formula  symmetry  system  functional  remark  electron effective mass [m0]  observed
monoclinic Al2Ga2P2AsSb  C2, monoclinic  1 + 1 superlattice  PBEsol  -  0.15  -
cubic SrTiO3  -  -  PBEsol  -  0.54  electron mass 1.5 mₑ (a cyclotron mass, at a low temperature, by quantum oscillations, on electron-doped single crystals)
orthorhombic Sc4AlInN6  Pmmm, orthorhombic  1 + 1 superlattice  WC  doubtful  0.37  -
chalcopyrite MgGeP2  -  -  PBEsol  -  0.35  -